Crystal & Space group & Theory & Remark & Result & experiment \\
\hline
orthorhombic MgCd$_{2}$S$_{3}$ (magnesium cadmium sulfide) & Cmc2$_{1}$ & r2SCAN meta-GGA & - & highest phonon frequency ω$_{max}$ 378 cm-1; highest long-wavelength LO phonon frequency ω$_{LO}$ 378 cm-1; average phonon frequency ⟨ω⟩ 198 cm-1; Debye characteristic temperature from the first moment of the phonon spectrum 380 K; largest phonon band gap 35 cm-1; E$_{ZPE}$ 36.8 meV per atom & - \\
monoclinic KLaSiS$_{4}$ & P2$_{1}$ & r²SCAN+rVV10 & - & highest phonon frequency ω$_{max}$ 595 cm-1; highest long-wavelength LO phonon frequency ω$_{LO}$ 594 cm-1; average phonon frequency ⟨ω⟩ 221 cm-1; Debye characteristic temperature from the first moment of the phonon spectrum 423 K; largest phonon band gap 105 cm-1; E$_{ZPE}$ 41.0 meV per atom & - \\
Ca2PtGe3 & P6/mmm & r2SCAN meta-GGA & - & highest phonon frequency ω$_{max}$ 270 cm-1; average phonon frequency ⟨ω⟩ 148 cm-1; Debye characteristic temperature from the first moment of the phonon spectrum 284 K; largest phonon band gap 9 cm-1; E$_{ZPE}$ 27.6 meV per atom; specific heat at constant volume at 298 K 0.289 J/(g K) & Debye temperature 305 K (calorimetric, specific heat) \\
monoclinic PtSiSb & P2$_{1}$/c & r2SCAN meta-GGA & may be too low, without LO-TO splitting & highest phonon frequency ω$_{max}$ 432 cm-1 & - \\
triclinic CsMnS$_{3}$ (cesium manganese sulfide) & P-1 & r²SCAN+rVV10 & may be too low, without LO-TO splitting & highest phonon frequency ω$_{max}$ 457 cm-1 & - \\
stannite Cu$_{2}$HgSnSe$_{4}$ & I-42m & r2SCAN meta-GGA & may be too low, without LO-TO splitting & highest phonon frequency ω$_{max}$ 234 cm-1 & - \\
CeSiO4 & I41/amd & r2SCAN meta-GGA & - & highest phonon frequency ω$_{max}$ 1019 cm-1; highest long-wavelength LO phonon frequency ω$_{LO}$ 1018 cm-1; average phonon frequency ⟨ω⟩ 423 cm-1; Debye characteristic temperature from the first moment of the phonon spectrum 811 K; largest phonon band gap 212 cm-1; E$_{ZPE}$ 78.6 meV per atom & - \\
orthorhombic BaLaCuS$_{3}$ (barium lanthanum copper sulfide) & Pnma & r²SCAN+rVV10 & - & highest phonon frequency ω$_{max}$ 308 cm-1; highest long-wavelength LO phonon frequency ω$_{LO}$ 308 cm-1; average phonon frequency ⟨ω⟩ 164 cm-1; Debye characteristic temperature from the first moment of the phonon spectrum 315 K; largest phonon band gap 29 cm-1; E$_{ZPE}$ 30.5 meV per atom & - \\
orthorhombic FeSeS & Pmn2$_{1}$ & r2SCAN meta-GGA & - & highest phonon frequency ω$_{max}$ 409 cm-1; highest long-wavelength LO phonon frequency ω$_{LO}$ 409 cm-1; average phonon frequency ⟨ω⟩ 267 cm-1; Debye characteristic temperature from the first moment of the phonon spectrum 513 K; largest phonon band gap 0 cm-1; E$_{ZPE}$ 49.7 meV per atom & - \\
Bi4FeS7 & C2/m & r2SCAN meta-GGA & - & highest phonon frequency ω$_{max}$ 318 cm-1; highest long-wavelength LO phonon frequency ω$_{LO}$ 317 cm-1 & - \\
monoclinic ordered Hf$_{0.5}$Ti$_{0.5}$S$_{3}$ & Pm & r²SCAN+rVV10 & - & highest phonon frequency ω$_{max}$ 579 cm-1; highest long-wavelength LO phonon frequency ω$_{LO}$ 575 cm-1; average phonon frequency ⟨ω⟩ 242 cm-1; Debye characteristic temperature from the first moment of the phonon spectrum 464 K; largest phonon band gap 131 cm-1; E$_{ZPE}$ 45.0 meV per atom & - \\
triclinic La$_{4}$Cu$_{6}$MnS$_{10}$ (lanthanum copper manganese sulfide) & P-1 & r2SCAN meta-GGA & - & highest phonon frequency ω$_{max}$ 341 cm-1; highest long-wavelength LO phonon frequency ω$_{LO}$ 339 cm-1; average phonon frequency ⟨ω⟩ 169 cm-1; Debye characteristic temperature from the first moment of the phonon spectrum 324 K; largest phonon band gap 18 cm-1; E$_{ZPE}$ 31.5 meV per atom & - \\
monoclinic barium hexahydroxostannate & P2$_{1}$/c & r2SCAN meta-GGA & - & highest phonon frequency ω$_{max}$ 3784 cm-1; average phonon frequency ⟨ω⟩ 900 cm-1; Debye characteristic temperature from the first moment of the phonon spectrum 1727 K; largest phonon band gap 2121 cm-1; E$_{ZPE}$ 167.4 meV per atom; specific heat at constant volume at 298 K 0.561 J/(g K) & - \\
rhombohedral Ag$_{2}$NiO$_{2}$ (silver nickel oxide) & R-3m & r²SCAN+U & may be too low, without LO-TO splitting & highest phonon frequency ω$_{max}$ 460 cm-1 & - \\
tetragonal BaSr$_{2}$GaO$_{4}$F & I4/mcm & r2SCAN meta-GGA & - & highest phonon frequency ω$_{max}$ 678 cm-1; highest long-wavelength LO phonon frequency ω$_{LO}$ 678 cm-1; average phonon frequency ⟨ω⟩ 262 cm-1; Debye characteristic temperature from the first moment of the phonon spectrum 502 K; largest phonon band gap 143 cm-1; E$_{ZPE}$ 48.7 meV per atom & - \\
rhombohedral MnTi(BO$_{3}$)$_{2}$ & R-3 & r²SCAN+U & - & highest phonon frequency ω$_{max}$ 1372 cm-1; highest long-wavelength LO phonon frequency ω$_{LO}$ 1372 cm-1; average phonon frequency ⟨ω⟩ 532 cm-1; Debye characteristic temperature from the first moment of the phonon spectrum 1021 K; largest phonon band gap 241 cm-1; E$_{ZPE}$ 98.9 meV per atom & - \\
Li3Ca2USe6 & C2/m & r2SCAN meta-GGA & - & highest phonon frequency ω$_{max}$ 314 cm-1; highest long-wavelength LO phonon frequency ω$_{LO}$ 284 cm-1; average phonon frequency ⟨ω⟩ 150 cm-1; Debye characteristic temperature from the first moment of the phonon spectrum 288 K; largest phonon band gap 0 cm-1; E$_{ZPE}$ 27.9 meV per atom & - \\
Zn2TeSe & P-4m2 & r²SCAN+rVV10 & - & highest phonon frequency ω$_{max}$ 229 cm-1; highest long-wavelength LO phonon frequency ω$_{LO}$ 229 cm-1; average phonon frequency ⟨ω⟩ 141 cm-1; Debye characteristic temperature from the first moment of the phonon spectrum 270 K; largest phonon band gap 0 cm-1; E$_{ZPE}$ 26.2 meV per atom & - \\
tetragonal calcium fluoride & P4$_{2}$/mnm & r2SCAN meta-GGA & - & highest phonon frequency ω$_{max}$ 504 cm-1; highest long-wavelength LO phonon frequency ω$_{LO}$ 504 cm-1; average phonon frequency ⟨ω⟩ 244 cm-1; Debye characteristic temperature from the first moment of the phonon spectrum 469 K; largest phonon band gap 0 cm-1; E$_{ZPE}$ 45.5 meV per atom & CaF2 (Fm-3m): Debye temperature 470 K (calorimetric, fit at T near theta/2); CaF2 (fluorite, Fm-3m): zone-centre LO phonon 475 cm⁻¹ (298 K) \\
tetragonal KInTe$_{2}$ (potassium indium telluride) & I4/mcm & r²SCAN+rVV10 & - & highest phonon frequency ω$_{max}$ 192 cm-1; average phonon frequency ⟨ω⟩ 100 cm-1; Debye characteristic temperature from the first moment of the phonon spectrum 192 K; largest phonon band gap 0 cm-1; E$_{ZPE}$ 18.6 meV per atom; specific heat at constant volume at 298 K 0.238 J/(g K) & - \\
triclinic CuMn$_{2}$(PO$_{4}$)$_{3}$ & P-1 & r²SCAN+U & - & highest phonon frequency ω$_{max}$ 1242 cm-1; highest long-wavelength LO phonon frequency ω$_{LO}$ 1242 cm-1; average phonon frequency ⟨ω⟩ 490 cm-1; Debye characteristic temperature from the first moment of the phonon spectrum 940 K; largest phonon band gap 143 cm-1; E$_{ZPE}$ 91.1 meV per atom & - \\
α-lithium aluminum hydride & - & r2SCAN meta-GGA & - & highest phonon frequency ω$_{max}$ 1927 cm-1; highest long-wavelength LO phonon frequency ω$_{LO}$ 1923 cm-1; average phonon frequency ⟨ω⟩ 775 cm-1; Debye characteristic temperature from the first moment of the phonon spectrum 1487 K; largest phonon band gap 704 cm-1; E$_{ZPE}$ 144.1 meV per atom & - \\
InSiS3 & C2/m & r²SCAN+rVV10 & - & highest phonon frequency ω$_{max}$ 583 cm-1; average phonon frequency ⟨ω⟩ 247 cm-1; Debye characteristic temperature from the first moment of the phonon spectrum 475 K; largest phonon band gap 55 cm-1; E$_{ZPE}$ 46.0 meV per atom; specific heat at constant volume at 298 K 0.451 J/(g K) & - \\
beta-boron oxide & - & r2SCAN meta-GGA & - & highest phonon frequency ω$_{max}$ 1537 cm-1; highest long-wavelength LO phonon frequency ω$_{LO}$ 1537 cm-1; average phonon frequency ⟨ω⟩ 726 cm-1; Debye characteristic temperature from the first moment of the phonon spectrum 1392 K; largest phonon band gap 0 cm-1; E$_{ZPE}$ 135.0 meV per atom & B2O3 (amorphous, glass): Debye temperature 279.1 K (from elastic constants, ultrasonic) \\
CrVMo2O6 & R3 & r²SCAN+U & - & highest phonon frequency ω$_{max}$ 674 cm-1; highest long-wavelength LO phonon frequency ω$_{LO}$ 667 cm-1; average phonon frequency ⟨ω⟩ 378 cm-1; Debye characteristic temperature from the first moment of the phonon spectrum 725 K; largest phonon band gap 42 cm-1; E$_{ZPE}$ 70.3 meV per atom & - \\
RbMgScCl6 & P-31c & r²SCAN+rVV10 & - & highest phonon frequency ω$_{max}$ 391 cm-1; highest long-wavelength LO phonon frequency ω$_{LO}$ 391 cm-1; average phonon frequency ⟨ω⟩ 168 cm-1; Debye characteristic temperature from the first moment of the phonon spectrum 323 K; largest phonon band gap 20 cm-1; E$_{ZPE}$ 31.3 meV per atom & - \\
monoclinic NiPt$_{3}$Si$_{4}$ (nickel platinum silicide) & P2$_{1}$/m & r2SCAN meta-GGA & - & highest phonon frequency ω$_{max}$ 448 cm-1; average phonon frequency ⟨ω⟩ 216 cm-1; Debye characteristic temperature from the first moment of the phonon spectrum 415 K; largest phonon band gap 7 cm-1; E$_{ZPE}$ 40.3 meV per atom; specific heat at constant volume at 298 K 0.237 J/(g K) & - \\
monoclinic Li(NH$_{3}$)B$_{3}$H$_{8}$ & Cc & r²SCAN+rVV10 & - & highest phonon frequency ω$_{max}$ 3555 cm-1; highest long-wavelength LO phonon frequency ω$_{LO}$ 3555 cm-1; average phonon frequency ⟨ω⟩ 1162 cm-1; Debye characteristic temperature from the first moment of the phonon spectrum 2228 K; largest phonon band gap 867 cm-1; E$_{ZPE}$ 216.0 meV per atom & - \\
tetragonal Ba$_{2}$Sr$_{2}$BiSbO & I4mm & r²SCAN+rVV10 & - & highest phonon frequency ω$_{max}$ 355 cm-1; highest long-wavelength LO phonon frequency ω$_{LO}$ 293 cm-1; average phonon frequency ⟨ω⟩ 116 cm-1; Debye characteristic temperature from the first moment of the phonon spectrum 222 K; largest phonon band gap 0 cm-1; E$_{ZPE}$ 21.6 meV per atom & - \\
orthorhombic SrFe$_{2}$OS$_{2}$ & Pmmn & r2SCAN meta-GGA & - & highest phonon frequency ω$_{max}$ 647 cm-1; average phonon frequency ⟨ω⟩ 228 cm-1; Debye characteristic temperature from the first moment of the phonon spectrum 437 K; largest phonon band gap 114 cm-1; E$_{ZPE}$ 42.4 meV per atom; specific heat at constant volume at 298 K 0.474 J/(g K) & - \\
orthorhombic Ti$_{5}$Si$_{4}$ (titanium silicide) & Pnma & r2SCAN meta-GGA & - & highest phonon frequency ω$_{max}$ 497 cm-1; average phonon frequency ⟨ω⟩ 280 cm-1; Debye characteristic temperature from the first moment of the phonon spectrum 537 K; largest phonon band gap 35 cm-1; E$_{ZPE}$ 52.1 meV per atom; specific heat at constant volume at 298 K 0.543 J/(g K) & - \\
monoclinic scandium dioxide & C2/m & r2SCAN meta-GGA & - & highest phonon frequency ω$_{max}$ 963 cm-1; average phonon frequency ⟨ω⟩ 403 cm-1; Debye characteristic temperature from the first moment of the phonon spectrum 773 K; largest phonon band gap 257 cm-1; E$_{ZPE}$ 74.9 meV per atom; specific heat at constant volume at 298 K 0.712 J/(g K) & - \\